DFT results

* B2 MgLa (Pm-3m): r2SCAN incompressibility 35 GPa
* Hf₂Ge (I4/mcm), -1% equibiaxial strain in (001): PBE strain perpendicular to the (001) plane 0.592 %
* HfZr₂TiSi₈ (Cm): LDA (remark: doubtful: it includes the strain energy of another functional's geometry) formation energy from the elements -0.7 eV/atom
* CdGa₂S₄ (Fd3̄m), [001] axis strained by +2.4%, remaining dimensions unchanged: PBEsol strain energy 3.287 meV atom⁻¹, uniaxial stress σ (positive in tension) 2.302 GPa
* Sr₂ZrRuO₆ (I4/m), +1% equibiaxial strain in (001): PBEsol length of lattice vector a 5.686 Å, c lattice constant 8.029 Å, calculated density 5.931 g/cc, mean distance to the closest neighbouring atom 2.116 Å, d_min(O–first shell) 1.964 Å, maximum first-shell bond length around oxygen 2.080 Å
* MnTe₂ (Pa3̄), constrained to the RuTe₂ lattice: PBE C44 32.43 GPa, largest on-site spin moment 2.874 μ_B, Poisson's ratio (Voigt–Reuss–Hill average) 0.030, vL (polycrystal) 3.252 km/s, polycrystalline shear wave velocity 2.264 km/s, Debye temperature from elastic constants 259.4 K [measured: unstrained MnTe2 (Pa-3): ordered moment 4.28 μB (for Mn, at 4 K)]
* LaSb₅O₁₂ (R3̄m), +1.5% equibiaxial strain in (0001): PBEsol average volume per atom 14 Å³ per atom [measured: unstrained LaSb5O12 (R-3m): volume 13.96 Å³/atom (293 K, diffraction)]
* Rb₂Li₂AsBr (R3m), constrained to the K₂Li₂AsBr lattice: PBEsol mean distance to the closest neighbouring atom 2.888 Å, average first-shell bond length around the Rb site 3.213 Å
* ordered Mg₀.₅Zn₀.₅O (P3m1), under biaxial strain of +3% in the (112̄0) plane, other dimensions fixed: rigid-ion Morse (force field) lowest ω_opt(Γ) (< 0 if imaginary) 132.7 1/cm
* Ga2Al2N3As (P3m1): PBE+D4 average volume per atom 13 Å³ per atom
* 312 MAX phase Ti₃C₂Ge, uniaxially strained by -2% along [11̄00]: PBE mean density of states in a window of roughly ±0.4 eV centred on EF 0.308 states/eV per atom
* Be₂PI (P3m1): LDA (VWN) electron band mass 0.48 m_0